{"formula": "Rb7Mn2I11", "sg": "C2/c", "xc": "r²SCAN+U+rVV10", "volume [Å³ per atom]": 46.4}
{"formula": "LaBi", "sg": "Fm-3m", "xc": "DFT-r2SCAN", "bulk modulus [GPa]": 51, "observed": "bulk modulus = 52 GPa (rock salt (B1), powder, high-pressure synchrotron XRD)"}
{"formula": "ScCo2Sn", "sg": "Fm-3m", "xc": "DFT-r2SCAN", "largest atomic moment [μB]": 1.31, "magnetisation [T]": 0.00, "size of the spin polarisation at Fermi level [%]": 0.00, "lead of parallel spins over the best other order [meV per magnetic atom]": -57.5, "observed": "ordered moment = 0.55 μB (for Co, magnetization at 5 K), saturation moment per atom = 0.255 μB (at 4.2 or 5 K)"}
{"formula": "Be4BP", "sg": "Pnma", "case": "(101) surface", "xc": "DFT-r2SCAN", "work function [eV]": 3.69}
{"formula": "U2Re3Si", "sg": "P6_3/mmc", "xc": "DFT-r2SCAN", "magnetic moment [μB per atom]": 0.00}
{"formula": "LiMnP", "sg": "R-3m", "xc": "r²SCANh", "largest atomic moment [μB]": 4.11, "magnetisation [T]": 0.00, "lead of parallel spins over the best other order [meV per magnetic atom]": -297}
{"formula": "ScMg3TiSb4", "sg": "P21/m", "xc": "r²SCAN+rVV10", "density [g/cm³]": 4.94, "energy above competing phases [meV/atom]": 62, "cohesive energy [eV/atom]": 3.45, "states at Fermi level [per eV per atom]": 0.16}
{"formula": "K3Na(SeS)(CO3)", "sg": "P31m", "xc": "DFT-r2SCAN", "shear modulus [GPa]": 13, "Young's modulus [GPa]": 32}
{"formula": "Mg5Rh6Sb", "sg": "Immm", "xc": "DFT-r2SCAN", "shear modulus [GPa]": 81, "Young's modulus [GPa]": 203}
{"formula": "BeAl2TeSe3", "sg": "P1", "xc": "DFT-HSE06", "computed least direct gap [eV]": 2.71}
{"formula": "BaTi4Cu2", "sg": "Cmmm", "xc": "DFT-r2SCAN", "remark": "the magnetic order is undecided", "largest atomic moment [μB]": 0.11, "magnetisation [T]": 0.02, "size of the spin polarisation at Fermi level [%]": 0.00}
{"formula": "CuMoO2", "sg": "R-3m", "xc": "r²SCAN+U", "density [g/cm³]": 6.08, "energy above competing phases [meV/atom]": 99}